| crystal | symmetry | case | observed | method | remark | result |
|---|---|---|---|---|---|---|
| NbTaP2(010) surface | No. 25 | 14.9 Å thin film | - | PBE | - | electronic density of states near the Fermi level (within about 0.2 eV) 0.394 states/eV per atom |
| anatase-type tin dioxide | No. 141 | - | SnO2 (rutile, P42/mnm): bulk modulus 212.31 GPa (298 K, adiabatic, Hill average from single-crystal constants, ultrasonic pulse) | MACE-MPA-0 (machine-learned potential) | - | bulk modulus 120 GPa |
| SnPb2STe2 | No. 8 | - | - | r2SCAN | - | electron effective mass m* 0.18 mₑ |
| vulcanite copper monotelluride | - | two-dimensional crystal, number of layers: 2 | - | optB86b-vdW | - | calculated energy band gap 0.0 eV |
| Cs2Tl2Cl3F3 | R3m | - | - | PBEsol | - | atomic volume 27 A^3/atom |
| arsenic triselenide | No. 12 | two-dimensional crystal, 1L | - | SevenNet-l3i5+D3(BJ) (machine-learned potential) | - | energy of cleavage 0.4 J/m^2 |
| Ag2CO3 | P21/m | - | band gap 2.5 eV (monoclinic) | HSE06@PBE | - | calculated energy band gap 1.8 eV |
| TaWN2 | P3m1 | (11-20) surface, 7.6 Å film | - | MACE-MPA-0 (machine-learned potential) | - | surface energy per unit area 1.0 J/m^2 |
| Al5AsSbP3 | No. 6 | - | - | AM05 | - | enthalpy of mixing ΔH_mix from the R3m end members Al5AsSb4 and Al5AsP4 32.63 meV/atom |
| LaLi3CSe | No. 8 | P replacing Se, 1 in every 4 substituted | - | PBE | doubtful | total magnetic moment per cell 0.453 Bohr magnetons; max. atomic spin moment ms 0.127 Bohr magnetons |
| L10 CuNi(110) surface | No. 123 | 7.0 Å thin film | - | PBEsol | - | surface energy per unit area 2.2 J/m^2 |
| monoclinic WO3 | P21/c | neutral W vacancy (site 1 of 2), 32-atom cell | undoped WO3 (monoclinic, P21/c): band gap 2.61 eV (powder, UV-vis diffuse reflectance) | r2SCAN | - | calculated width of the largest electronic gap close to EF 0.859 eV; calculated E_LUMO − E_HOMO 0.558 eV |
| TaNb2WO8 | P-1 | - | - | MACE-MPA-0 (machine-learned potential) | doubtful: it relaxed to a cell whose proportions differ from the given one's by over 8% | atomic volume 12 A^3/atom |
| delafossite copper indium oxide(10-10) surface | - | 4.8 Å thin film | - | PBEsol | - | mean nearest-neighbour (NN) spacing 1.881 Å; slab thickness d between the centres of the outermost atoms 4.422 Å; shortest interatomic distance 1.723 Å |
| titanium aluminide(11-20) surface | No. 187 | 8.6 Å thin film | - | MEAM (force field) | - | surface energy per unit area 1.8 J/m^2 |
| MoWSe4 | No. 59 | two-dimensional crystal, 1L | - | PBE0@PBE | - | ionization potential 5.7 eV |